Computed values

Task: estimate the GFN1-xTB (tight binding) result for tetragonal platinum(II) sulfide (+1.5% uniaxial strain along [001]) (remark: doubtful: it relaxed to a cell whose proportions differ from the given one's by over 8%).
Answer: calculated electronic band gap 0.00 eV
Experimentally, unstrained PtS (tetragonal, B17, P42/mmc) has an optical gap of 0.8 eV (polycrystal).

Q: What does PBE give for ordered Si0.5Ge0.5 (Pmma) (-1.5% biaxial strain in the (001) plane, other dimensions held)?
A: The calculated electronic band gap is 0.27 eV.
Experiment gives Si0.5Ge0.5 (alloy, amorphous) an optical gap of 1.45 eV (film, hydrogenated a-Si,Ge:H, about 50 at.% Ge, glow discharge, Tauc plot).

Task: estimate the PBEsol result for Ag2 In1 (R-3m).
Answer: calculated electronic band gap 0.00 eV

Task: estimate the HSE06 result for rock-salt sodium fluoride.
Answer: calculated electronic band gap 8.50 eV
As measured, it has a band gap of 11.6 eV (NaCl structure).

Task: estimate the r²SCAN result for GeO2 (I41/amd).
Answer: calculated electronic band gap 3.14 eV
When GeO2 (rutile, P42/mnm) is measured, the band gap is 4.68 eV.

Q: What does GW (G0W0@PBE) give for rock-salt lithium chloride (Fm-3m)?
A: The calculated electronic band gap is 9.16 eV.
As measured, it has a band gap of 9.5 eV (NaCl structure, approximate value).

Task: estimate the HSE06@PBE result for CaAl2Si2-type BaCd2As2 (P-3m1).
Answer: calculated electronic band gap 0.91 eV
When it is measured, the band gap is 0.4 eV (CaAl2Si2-type trigonal, ceramic, four-probe electrical resistivity versus temperature).

Task: estimate the GLLB-SC result for IrF3 (iridium trifluoride) (R-3c).
Answer: calculated electronic band gap 2.32 eV

Q: What does PBE give for NaI (sodium iodide) (Fm-3m)?
A: The calculated electronic band gap is 3.57 eV.
In experiments on NaI (Fm-3m), the band gap is 5.86 eV.

Task: estimate the LDA result for LuNi2 Laves phase (Fd-3m).
Answer: calculated electronic band gap 0.00 eV

Task: estimate the vdW-DF-cx result for beta-silicon carbide (+4.5% uniaxial strain along [111]).
Answer: calculated electronic band gap 1.17 eV
Experimentally, unstrained SiC (3C, F-43m) has a band gap of 2.36 eV (298 K).

Q: What does GW (G0W0@PBE) give for Mg2Si (Fm-3m)?
A: The calculated electronic band gap is 0.56 eV.
In experiments on Mg2Si (Fm-3m), the band gap is 0.77 eV (antifluorite, 0 K).